First-principles data

Ir2NiSn in P4/mmm
functional: optB88-vdW
V/N: 15.3 A^3/atom

Ge6HfNi6 in P6/mmm, +1.5% biaxial strain in the (0001) plane
functional: GAM
V/N: 13.5 A^3/atom

CdO6Sn4Zn in Pm, at 5 GPa
functional: PET-OMAD-S (machine-learned potential)
V/N: 14.7 A^3/atom

La2O7Zr2 in C2/m, -1.5% biaxial strain in the (001) plane
functional: GGA-PBEsol
V/N: 17.7 A^3/atom
measured: unstrained La2O7Zr2 (Fd-3m): volume 14.35 Å³/atom (diffraction)

AlMg2Ru in P6_3/mmc
functional: PET-OMAD-S (machine-learned potential)
V/N: 17.3 A^3/atom

CoFe6 in R-3m, at 3 GPa
functional: MACE-MPA-0 (machine-learned potential)
V/N: 11.7 A^3/atom

CdS in P3m1
functional: SevenNet-l3i5 (machine-learned potential)
V/N: 26.2 A^3/atom
measured: CdS (F-43m): volume 24.81 Å³/atom (diffraction)

LaY2RhPd2Al3 in Amm2, -1.5% uniaxial strain along [001]
functional: PET-OMat-S (machine-learned potential)
V/N: 20.5 A^3/atom

C5Si2Ti2W in R3m, at 10 GPa
functional: GGA-PBEsol
V/N: 11.3 A^3/atom

Au6LuY in Pmm2, +0.75% uniaxial strain along [001]
functional: r²SCAN
V/N: 19.5 A^3/atom

F6MgZr in P4/mmm, +0.8% biaxial strain in the (001) plane
functional: HSE
V/N: 17.0 A^3/atom

Ca2Cu2O2S2Zn in I4/mmm, -3% biaxial strain in the (100) plane
functional: GGA-PBEsol
V/N: 13.7 A^3/atom